DFT results

Sc2Co2Cu [P4/mbm]
functional: r2SCAN
V/N: 15.4 Å³/atom

Ag2GaGeTe4 [I-4]
functional: r²SCAN+rVV10
V/N: 31.3 Å³/atom

RbTlO [C2/m]
functional: r²SCAN+rVV10
V/N: 24.8 Å³/atom

BaYCuSe3 [P2_1/m]
functional: r²SCAN+rVV10
V/N: 26.7 Å³/atom

MgNi3As2 [C2/m]
functional: r2SCAN
V/N: 13.9 Å³/atom

Ag(C6H6N4)(PF6) [P-1]
functional: r²SCAN+rVV10
V/N: 10.5 Å³/atom
experiment: volume = 11.32 Å³/atom (298 K, diffraction)

La4AuGaO [Cmcm]
functional: r2SCAN
V/N: 27.4 Å³/atom

SbSe2 [P-3m1]
functional: r²SCAN+rVV10
V/N: 26.5 Å³/atom

Rb2Ga2Te3 [C2/m]
functional: r²SCAN+rVV10
V/N: 36.0 Å³/atom

MgCo2P2 [I4/mmm]
functional: r2SCAN
V/N: 12.7 Å³/atom

C14H12N2O3 [Cc]
functional: r²SCAN+rVV10
V/N: 9.1 Å³/atom

Na8Bi2Se [Immm]
functional: r²SCAN+rVV10
V/N: 27.4 Å³/atom

Ca2Pd5Au5 [Pmmm]
functional: r2SCAN
V/N: 19.2 Å³/atom

BaMg6Au3 [P2_1/m]
functional: r2SCAN
V/N: 23.5 Å³/atom

Rh3Ga2S2 [R-3m]
functional: r2SCAN
V/N: 15.9 Å³/atom

Sr3Au4Sb2 [C2/m]
functional: r²SCAN+rVV10
V/N: 26.7 Å³/atom